Simulation summary

Compound  Symmetry  Case  Method  Mean atomic volume [Å^3/atom]  expt.
tetragonal Ba2As  I4/mmm, no. 139  +3% (100) biaxial strain  HSE03  40.0  unstrained Ba2As (I4/mmm): volume 38.07 Å³/atom (diffraction)